Simulation summary

Crystal; Symmetry; Method; Remark; top zone-centre optical mode [cm-1]; measured
tetragonal GeP; I4mm; PET-OMAD-S (machine-learned potential); without LO-TO splitting; 327; GeP (C2/m): highest zone-centre phonon 375 cm⁻¹ (single crystal, polarised Raman)